Compound & Space group & Case & measured & Functional & Remark & Result \\
\hline
Y$_{2}$Sc$_{8}$AlGaN$_{12}$ & No. 8 & - & - & r2SCAN0 & doubtful: it includes the strain energy of another functional's geometry & ΔH$_{mix}$ relative to YSc$_{4}$GaN$_{6}$ (P3m1) and YSc$_{4}$AlN$_{6}$ (P3m1) 0.140 meV per atom \\
Y$_{4}$Au$_{3}$Zn & No. 25 & neutral Y antisite on the Au site (site 2 of 3), 32-atom cell, from the pure elements & - & PET-OMat-S (machine-learned potential) & - & defect formation energy 2.9 eV \\
ordered Cd$_{0.25}$Hg$_{0.75}$Se & No. 31 & P dopant on a Se site (site 1 of 3), 1 in 16 & - & DFT-r2SCAN & - & length of lattice vector a 8.681 Å; unit-cell edge length b 7.517 Å; unit-cell edge length c 7.126 Å; average distance from the dopant site to its 4 nearest neighbors 2.467 Å; relative variation of the volume per atom -1.248 % \\
ordered W$_{0.25}$Mo$_{0.75}$C & No. 31 & (100)-oriented surface, 7.2 Å film & - & r2SCAN+SOC & - & calculated band gap E$_{g}$ 0.0 eV \\
MgTiIrPt & No. 119 & - & - & DFT-r2SCAN & - & length of lattice vector a 4.167 Å; unit-cell edge length c 6.917 Å; crystallographic density D$_{x}$ 12.71 g/cm^3; average nearest-neighbor distance 2.707 Å; minimum distance between any two atoms 2.707 Å \\
ilmenite SnTiO$_{3}$ & - & freestanding sheet, 2 layers & - & DFT (LDA) & - & E$_{vac}$ − E$_{VBM}$ 4.8 eV \\
TaNb$_{2}$CN$_{2}$ & No. 156 & B dopant on a C site (site 1 of 2), 1 in 8 & - & DFT-HSE06 & - & electronic density of states near the Fermi level (within about 0.4 eV) 0.243 states/eV per atom \\
Y$_{4}$FeZn$_{3}$ & No. 123 & - & - & DFT-PBEsol & - & electronic density of states near the Fermi level (within about 0.4 eV) 1.032 states/eV per atom; spin polarisation of the electronic states near the Fermi level -26.97 %; highest spin magnetic moment among all atomic sites 1.597 μ_B \\
rutile SnO2 & P42/mnm & P substituting for O, 3.12% P & - & DFT-r2SCAN & - & total spin moment per cell 1 μ_B; highest spin magnetic moment among all atomic sites 0.532 μ_B \\
La$_{4}$N$_{2}$O & No. 166 & (11$\bar{2}$0)-oriented surface, 7.2 Å film & - & DFT-PBEsol & - & surface formation energy 1.0 J/m2 \\
Ag$_{3}$InP$_{2}$O$_{8}$ & No. 12 & - & - & DFT-PBEsol & - & CBM effective mass 0.45 m0 \\
CsCl-type PdIn & - & Mn dopant on an In site, 1 in 16 & - & DFT-PBEsol & - & electronic density of states near the Fermi level (within about 0.4 eV) 0.360 states/eV per atom; spin polarisation of the electronic states near the Fermi level -6.05 %; total spin moment per cell 4.626 μ_B; highest spin magnetic moment among all atomic sites 4.136 μ_B \\
AuCu$_{5}$ & No. 189 & (10$\bar{1}$0)-oriented surface, 3.9 Å film & - & DFT-HSE06 & doubtful: it includes the strain energy of another functional's geometry & surface formation energy 1.3 J/m2 \\
pentaniobium trisilicide & No. 193 & Ga dopant on a Si site, 1 in 12 & - & DFT-r2SCAN & doubtful: the cells may differ in a second way, such as a distortion that only some of them made, so their differences needn't come from the stated change & average distance from the dopant site to its 11 nearest neighbors 2.830 Å \\
Sn$_{4}$Ge$_{4}$SSe$_{7}$ & No. 6 & neutral S antisite on the Se site (site 5 of 5), 32-atom cell, from the pure elements & - & rVV10 & - & defect formation energy -0.3 eV \\
SrCeN2 & R-3m & - & volume 17.00 Å³/atom (diffraction) & r2SCAN+D3(BJ) & - & volume per atom 17 Å^3/atom \\
Cs$_{6}$AlSb$_{3}$ & No. 11 & - & volume 44.02 Å³/atom (diffraction) & DFT-PBEsol & - & volume per atom 43 Å^3/atom \\
TiAgAl$_{2}$ & No. 119 & neutral interstitial N atom, 36-atom cell & - & DFT-r2SCAN & - & maximum host-atom displacement 0.220 Å \\
plutonium monobismuthide & No. 225 & - & a = 6.35 Å (NaCl type, X-ray diffraction), density 11.62 g/cm³ (fcc) & DFT-PBEsol & not the ground state & length of lattice vector a 6.303 Å; crystallographic density D$_{x}$ 12.02 g/cm^3; average nearest-neighbor distance 3.152 Å; minimum distance between any two atoms 3.152 Å \\
W3MoCr2 & P4/mmm & (110) surface, 8.6 Å film & - & BLYP & - & WF 4.0 eV \\
Hf4FeSi & P4/mcc & (110) surface, 9.0 Å film & - & HSE12s & doubtful: it includes the strain energy of another functional's geometry & surface formation energy 1.8 J/m2 \\
ordered Ta$_{5}$Ge$_{2.5}$Si$_{0.5}$ & No. 97 & Ga dopant on a Ge site (9-fold site), 5% Ga & - & DFT-HSE06 & - & electronic density of states near the Fermi level (within about 0.4 eV) 0.297 states/eV per atom \\
Tl$_{5}$Te$_{3}$ & No. 140 & P dopant on a Te site (10-fold site), 1 in 12 & - & DFT-r2SCAN & - & ΔE$_{sub}$ 1.8 eV \\
CsInBr$_{2}$ & No. 15 & (001)-oriented surface, 13.3 Å film & - & DFT-r2SCAN & doubtful: it includes the strain energy of another functional's geometry & surface formation energy 0.1 J/m2 \\
KNaPdSe$_{2}$ & No. 36 & (110)-oriented surface, 10.7 Å film & - & DFT-HSE06 & - & EA 3.6 eV \\
La$_{4}$AgZn$_{2}$Al & No. 166 & (10$\bar{1}$0)-oriented surface, 4.6 Å film & - & DFT-PBEsol & - & WF 2.9 eV \\
Pb$_{4}$SnSTe$_{4}$ & No. 8 & (010)-oriented surface, 4.6 Å film & - & DFT-PBEsol & - & average nearest-neighbor distance 2.896 Å; film thickness t from the outermost nuclear positions 2.579 Å; minimum distance between any two atoms 2.589 Å \\
Bi2Te3-type diindium tritelluride & - & Ga dopant on an In site, 1 in 14 & - & rVV10 & - & length of lattice vector a 4.374 Å; unit-cell edge length c 28.93 Å; average distance from the dopant site to its 6 nearest neighbors 3.032 Å; relative variation of the volume per atom -0.764 % \\
Zr$_{2}$Co$_{12}$P$_{7}$ & No. 174 & Nb dopant on a Zr site (18-fold site), 1 in 4 & - & r2SCAN+rVV10 & - & electronic density of states near the Fermi level (within about 0.4 eV) 0.409 states/eV per atom; spin polarisation of the electronic states near the Fermi level 15.92 %; total spin moment per cell 15.8 μ_B; highest spin magnetic moment among all atomic sites 1.254 μ_B \\
BaMg$_{4}$GeSi$_{2}$ & No. 123 & - & - & DFT-r2SCAN & - & electronic density of states near the Fermi level (within about 0.4 eV) 0.141 states/eV per atom \\
SrCuGa$_{6}$ & No. 123 & - & - & DFT-PBEsol & - & electronic density of states near the Fermi level (within about 0.4 eV) 0.238 states/eV per atom \\
HfSnO$_{4}$ & No. 65 & - & - & DD-RSH-CAM & - & calculated widest band gap in the vicinity of the Fermi level 5.546 eV; calculated electronic gap between occupied and empty levels 5.546 eV \\